DFT results

Compound & Space group & System & experiment & Functional & Mean atomic volume [Å³/atom] \\
\hline
ordered CsGeBr1.5I1.5 & Pmmm, No. 47 & at 0.5 GPa & - & MACE-MPA-0 (machine-learned potential) & 39.0 \\
gray selenium (Se) & - & at 4 GPa & Se (P3221) at ambient pressure: volume 27.10 Å³/atom (diffraction) & PET-MAD-S 1.6+D3(BJ) (machine-learned potential) & 23.1 \\
Sc2YAlO6 & R3, No. 146 & - & - & RPBE & 11.8 \\
CsCl-type rubidium iodide & Pm-3m, No. 221 & +1% biaxial strain in the (001) plane & unstrained RbI (Fm-3m): volume 49.21 Å³/atom (diffraction) & PET-MAD-S 1.6+D3(BJ) (machine-learned potential) & 42.6 \\
BaSrHf2O6 & P4/mmm & - & - & PBE & 14.7 \\
nisbite (nickel diantimonide) & - & -1% biaxial strain in the (010) plane & unstrained NiSb2 (Pnnm): volume 19.00 Å³/atom (diffraction) & PET-MAD-S 1.6 (machine-learned potential) & 20.9 \\
In3Ga2AlSb6 & P3m1 & - & - & PBEsol & 31.5 \\
GeSi2O6 & C2, No. 5 & +3.6% biaxial strain in the (010) plane & - & rigid-ion Morse (force field) & 14.8 \\
dinickel germanide & P6_3/mmc, No. 194 & - & - & LDA & 11.0 \\
Ba2SnTiO6 & Amm2, No. 38 & - & - & r2SCAN & 13.6 \\
VSn2 & Fddd, No. 70 & +1.6% uniaxial strain along [010] & unstrained VSn2 (Fddd): volume 20.24 Å³/atom (diffraction) & PBEsol & 19.8 \\
Al7As4Sb3 & R3m, No. 160 & - & - & rev-vdW-DF2 & 26.3 \\
ordered SrZr0.5Ti0.5O3 & I4/m, No. 87 & at 6 GPa & - & PBE & 12.7 \\
ordered Ta0.25Nb0.75N & R-3m, No. 166 & at 4.5 GPa & - & MACE-MPA-0 (machine-learned potential) & 10.9 \\
V2GaN & P63/mmc & -2% uniaxial strain along [0001] & - & PBE & 11.8 \\
InBN2 & P3m1 & - & - & r2SCAN & 10.6 \\